{"formula": "ScInAl4N6", "sg": "Cm", "case": "+3% biaxial strain in the (001) plane", "xc": "GGA-PBE", "volume [Å³/atom]": 12.4}
{"formula": "trigonal In5AlN6", "sg": "No. 156", "xc": "PET-OMat-S (machine-learned potential)", "volume [Å³/atom]": 15.2}
{"formula": "cubic PtZn2", "sg": "No. 225", "xc": "PET-MAD-S 1.6 (machine-learned potential)", "formation energy [eV/atom]": -0.42}
{"formula": "tetragonal PbSn4Se5", "sg": "No. 139", "case": "biaxially strained by +0.8% in the (001) plane", "xc": "PET-MAD-S 1.6 (machine-learned potential)", "energy relative to the unstrained cell [meV/atom]": 1.377, "mean in-plane stress, positive in tension [GPa]": 0.967}
{"formula": "tetragonal BaAl2HfO6", "sg": "No. 123", "xc": "MACE-MPA-0+D3(BJ) (machine-learned potential)", "lowest optical phonon at the zone centre (negative if imaginary) [cm⁻¹]": -179.7}
{"formula": "tetragonal Sr2RuNbO6", "sg": "No. 123", "xc": "SevenNet-0 (machine-learned potential)", "bulk modulus [GPa]": 158}
{"formula": "monoclinic YNbO4", "sg": "No. 13", "case": "P2/c symmetry prior to optimization", "xc": "GGA-PBEsol", "lattice constant a [Å]": 5.090, "lattice constant b [Å]": 5.394, "lattice constant c [Å]": 5.281, "density [g/cm³]": 5.662, "mean distance to the nearest neighbour [Å]": 1.967, "β of the conventional cell [°]": 96.11, "experiment": "YNbO4 (C2/c): density = 5.52 g/cm³"}
{"formula": "tetragonal ordered Ta0.5Nb0.5O2", "sg": "No. 113", "xc": "GGA-PBE", "remark": "doubtful: it includes the strain energy of another functional's geometry", "formation energy [eV/atom]": -2.61}
{"formula": "monoclinic ordered In0.75Ga0.25Sb", "sg": "No. 8", "xc": "GGA-PBE", "lattice constant a [Å]": 15.31, "lattice constant b [Å]": 4.616, "lattice constant c [Å]": 8.005, "density [g/cm³]": 5.371, "mean distance to the nearest neighbour [Å]": 2.784, "β of the conventional cell [°]": 99.96}
{"formula": "AgO4I", "sg": "I-42m", "case": "-0.5% biaxial strain in the (001) plane", "xc": "PBE+D3(BJ)", "energy relative to the unstrained cell [meV/atom]": 0.237, "mean in-plane stress, positive in tension [GPa]": -0.346}
{"formula": "ε-FeSi", "sg": "P213", "xc": "GGA-PBE", "volume [Å³/atom]": 11.0}
{"formula": "PbSnGeTe4", "case": "2D sheet", "xc": "HSE", "remark": "doubtful: this k-mesh is coarse for a metal", "work function [eV]": 5.41}
{"formula": "trigonal KMgLaH6", "sg": "No. 156", "xc": "GGA-PBEsol", "hole mass (harmonic mean over directions) [m_e]": 0.985}
{"formula": "orthorhombic TaNb5P6", "sg": "No. 44", "case": "biaxially strained by -1.2% in the (010) plane", "xc": "DFT-LDA", "density of states within about 0.4 eV of the Fermi level [states/eV per atom]": 0.255}
{"formula": "tetragonal ZrGa3", "sg": "No. 139", "case": "at the lattice parameters of TiGa3", "xc": "r²SCAN", "density of states within about 0.2 eV of the Fermi level [states/eV per atom]": 0.242, "mean Fermi velocity [10⁵ m/s]": 8.087}
{"formula": "trigonal LiInS2", "sg": "No. 156", "xc": "GGA-PBEsol", "hole mass (harmonic mean over directions) [m_e]": 0.795, "shear modulus (Hill average) [GPa]": 14.33, "Young's modulus (Hill average) [GPa]": 38.05, "elastic constant C11 [GPa]": 69.80, "elastic constant C12 [GPa]": 35.74}
{"formula": "orthorhombic ordered Sn0.3125Ge0.6875", "sg": "No. 25", "case": "biaxially strained by +0.75% in the (010) plane", "xc": "GGA-PBEsol", "density of states within about 0.4 eV of the Fermi level [states/eV per atom]": 0.078, "energy relative to the unstrained cell [meV/atom]": 1.103, "mean in-plane stress, positive in tension [GPa]": 0.864}
{"formula": "tetragonal NaScN2I2", "sg": "No. 127", "xc": "optB86b-vdW", "remark": "doubtful: it includes the strain energy of another functional's geometry", "formation energy [eV/atom]": -1.00}
{"formula": "Ru2IrCo", "sg": "P3m1", "xc": "GGA-PBE", "magnetic moment [μB/atom]": 0.41}
{"formula": "Ga4Al4N7Sb", "sg": "Pm", "xc": "GGA-PBEsol", "density [g/cm³]": 4.876, "mean distance to the nearest neighbour [Å]": 1.951, "lattice constant a [Å]": 5.404, "lattice constant b [Å]": 3.171, "lattice constant c [Å]": 12.06, "β of the conventional cell [°]": 91.37}
{"formula": "trigonal Rh3Si2", "sg": "No. 164", "case": "biaxially strained by +1% in the (0001) plane", "xc": "r²SCAN", "lowest optical phonon at the zone centre (negative if imaginary) [cm⁻¹]": 170.8}
{"formula": "Li2NbBiO6", "sg": "R3", "case": "+3% biaxial strain in the (0001) plane", "xc": "optB88-vdW", "remark": "doubtful", "hole mass (harmonic mean over directions) [m_e]": 3.096}
{"formula": "trigonal WV3As4", "sg": "No. 164", "xc": "PET-MAD-S 1.6 (machine-learned potential)", "shear modulus (Hill average) [GPa]": 102.9, "Young's modulus (Hill average) [GPa]": 254.7, "elastic constant C11 [GPa]": 233.7, "elastic constant C12 [GPa]": 92.78, "elastic constant C13 [GPa]": 126.0, "elastic constant C33 [GPa]": 331.9}
{"formula": "monoclinic GeSn2N4", "sg": "No. 11", "xc": "MACE-MPA-0 (machine-learned potential)", "volume [Å³/atom]": 15.5}
{"formula": "hexagonal AgGaSeTe", "sg": "No. 187", "xc": "PBE+D3(BJ)", "density of states within about 0.2 eV of the Fermi level [states/eV per atom]": 0.487}
{"formula": "carrollite (CuCo2S4)", "xc": "CHGNet 0.3.0 (machine-learned potential)", "volume [Å³/atom]": 15.3, "experiment": "volume = 15.14 Å³/atom (diffraction)"}
{"formula": "orthorhombic Li3FeN2", "sg": "No. 72", "xc": "rSCAN", "remark": "doubtful: it includes the strain energy of another functional's geometry", "formation energy [eV/atom]": -0.48}
{"formula": "zinc blende BeTe", "xc": "rSCAN", "volume [Å³/atom]": 22.6}
{"formula": "trigonal ordered W0.25Mo0.75N", "sg": "No. 164", "case": "biaxially strained by +1% in the (0001) plane", "xc": "PET-OMAD-S (machine-learned potential)", "energy relative to the unstrained cell [meV/atom]": 3.582, "mean in-plane stress, positive in tension [GPa]": 5.749}
{"formula": "tetragonal Pb2TiSnO6", "sg": "No. 99", "xc": "DFT-LDA", "lattice constant a [Å]": 5.578, "lattice constant c [Å]": 4.111, "density [g/cm³]": 8.788, "mean distance to the nearest neighbour [Å]": 2.036, "shortest distance from Ti to its first shell of neighbours [Å]": 1.765, "longest distance from Ti to its first shell of neighbours [Å]": 1.946}
{"formula": "VBr3", "case": "sheet, +1% biaxial strain in its plane", "xc": "GGA-PBE", "magnetic moment [μB/atom]": 0.50}
{"formula": "tetragonal PbTiO3", "sg": "P4mm", "case": "+0.5% biaxial strain in the (001) plane", "xc": "SCAN", "remark": "doubtful: it relaxed to a cell whose proportions differ from the given one's by over 8%", "mean in-plane stress, positive in tension [GPa]": 0.699}